BaSrLa2CoTe2O12 in R3 / r2SCAN+rVV10 / maximum site-projected spin moment 2.626 Bohr magnetons
ordered Si1.5Sn0.5C in P3m1, +1.5% biaxial strain in the (0001) plane / BEEF-vdW / D(E) averaged from about 0.4 eV below to about 0.4 eV above E_F 0.102 states/eV per atom / strain energy 5.614 meV/atom / average of the two in-plane principal stresses (tension taken as positive) 3.762 GPa
ZrTeS2 in Pm / r2SCAN / D(E) averaged from about 0.2 eV below to about 0.2 eV above E_F 0.036 states/eV per atom
Pt4CuAl3 in Pmmm, at 1.5 GPa / HSE12s / D(E) averaged from about 0.2 eV below to about 0.2 eV above E_F 0.195 states/eV per atom
Re4FeAl5 in P4/mmm / PBEsol / V/N 14 A^3/atom
GeSi2 in P3m1 / HSEsol / calculated minimum direct band gap 1.703 eV
LiYTi2O6 in R3, +0.5% uniaxial strain along [11-20] / PBEsol / V/N 11 A^3/atom
zinc monoselenide / r2SCAN / V/N 23 A^3/atom [observed: volume 22.55 Å³/atom (diffraction)]
TiP4 in Cmmm / rVV10 / D(E) averaged from about 0.4 eV below to about 0.4 eV above E_F 0.472 states/eV per atom / Voigt–Reuss–Hill shear modulus 63.91 GPa / E_VRH 156.8 GPa / highest Γ-point phonon frequency of the simulation cell 398.1 cm^-1 / Poisson's ratio (Voigt–Reuss–Hill average) 0.227
Ga2Te2ClBr in P-1, P-1 order with 100% unlike pairs / r2SCAN+D4 / calculated bandgap energy 1.5 eV
PbZn2O3 in Immm / TASK / calculated minimum direct band gap 2.953 eV
PbSn2Mg2Te5 in I4mm, +1% uniaxial strain along [110] / r2SCAN / V/N 31 A^3/atom
defect chalcopyrite HgGa2Se4 in I-4, +3% uniaxial strain along [001], other dimensions held / HSE06@PBE / calculated minimum direct band gap 1.703 eV [observed: unstrained HgGa2Se4 (thiogallate, I-4): smallest direct gap 1.95 eV (300 K, optical)]
B2 IrAl in Pm-3m, +3% uniaxial strain along [110] / PET-MAD-S 1.6 (machine-learned potential) / V/N 14 A^3/atom
LuTa3O9 in Pnma / HSE12 / calculated bandgap energy 4.7 eV
YCo5 in P6/mmm, +1.5% uniaxial strain along [11-20] / PET-OMat-S (machine-learned potential) / strain energy 1.235 meV/atom / uniaxial stress (+ tensile, − compressive) 1.878 GPa